Simulation summary

PBE gives cubic Mn3NiN (manganese nickel nitride) (space group #221) a density of states within about 0.2 eV of the Fermi energy of 0.993 states/eV per atom, a spin polarization near E_F of 0.68 % and a maximum atom-resolved spin moment of 2.179 μ_B.
PBEsol gives tetragonal YInN2 (space group #123) (-2% biaxial strain in the (001) plane) an a of 3.305 Å, a c of 4.837 Å, a calculated density of 7.285 g cm⁻³, an avg. NN distance r_NN of 2.337 Å, a minimum first-shell distance around N of 2.337 Å and a maximum first-shell bond length around nitrogen of 2.418 Å.
PBEsol predicts that tetragonal SnSi5 (space group #119) has a formation enthalpy of 0.09 eV atom⁻¹.
rVV10 predicts that spinel NiIn2O4 has a cell volume per atom of 13.2 Å³/atom.
In the lab, LaNi5 (P6/mmm) shows a formation enthalpy of -158.9 kJ/mol, or -0.2745 eV/atom (CaCu5 type). PBEsol predicts that CaCu5-type lanthanum pentanickel has a formation enthalpy of -0.27 eV atom⁻¹.
PBEsol gives Ta2TiSi6 (space group C222) (-3% uniaxial strain along [010], other dimensions held) a density of states within about 0.2 eV of the Fermi energy of 0.224 states/eV per atom, a strain-induced change in total energy of 16.84 meV/atom and a stress along the uniaxial loading direction (positive for tension) of -13.11 GPa.
PBE predicts that a sheet of WS2 (tungsten disulfide) has a mean 2D Young's modulus of 138.7 N/m.
When unstrained CrN (Fm-3m) is measured, the volume is 8.92 Å³/atom (diffraction). PET-OMAD-S (machine-learned potential) predicts that hexagonal CrN (chromium nitride) (space group #187) (+2.4% biaxial strain in the (11-20) plane) has a cell volume per atom of 8.1 Å³/atom.
PBEsol gives orthorhombic BaCaHf2O6 (space group #25) (at 2 GPa) a maximum first-shell bond length around barium of 3.011 Å and a volumetric change of -1.189 %.
PBE gives NbVW2 (space group P2/m) a S-wave velocity of the polycrystalline material of 2.400 km s⁻¹ and a θ_D from the mean sound velocity of 319.6 K.
AM05 gives orthorhombic Fe2CoPt3Ni2 (space group #25) a magnetization M of 1.29 μB per atom.
When Tl3AsSe3 (R3m) at ambient pressure is measured, the band gap is 1.3 eV. PBE predicts that rhombohedral Tl3AsSe3 (thallium arsenic selenide) (space group #160) (at 3 GPa) has a calculated bandgap of 0.26 eV.
PET-MAD-S 1.6 (machine-learned potential) gives InAlNSb (space group R3m) a c44 of 23.72 GPa, an isotropic Poisson ratio (VRH) of 0.332, a v_L (polycrystal) of 4.395 km s⁻¹, a S-wave velocity of the polycrystalline material of 2.203 km s⁻¹ and a θ_D from the mean sound velocity of 264.3 K.
PBE+D3(BJ) predicts that monoclinic SeS2 (selenium disulfide) (space group #5) (remark: without LO-TO splitting) has a highest-frequency Γ mode without LO–TO splitting of 435 cm^-1.
Measurements on BN (cubic, F-43m) find a shear modulus of 409 GPa (isotropic average) and a Poisson's ratio of 0.121 (298 K, isotropic aggregate average from single-crystal elastic constants). Measurements on BN (h-BN, P63/mmc) find a Young's modulus of 84 GPa (ceramic, 298 K). MACE-MPA-0 (machine-learned potential) gives BN (space group Fm-3m) a Voigt–Reuss–Hill shear modulus of 210.9 GPa, a Young's modulus E in the Hill approximation of 519.8 GPa, a c11 of 346.5 GPa, a c12 of 312.0 GPa, a c44 of 622.6 GPa and an isotropic Poisson ratio (VRH) of 0.232.
SevenNet-0 (machine-learned potential) predicts that Ba4HfSn3O12 (space group Im-3m) has a wavenumber of the lowest-lying optical phonon at the Brillouin zone centre (negative if imaginary) of 79.57 cm^-1.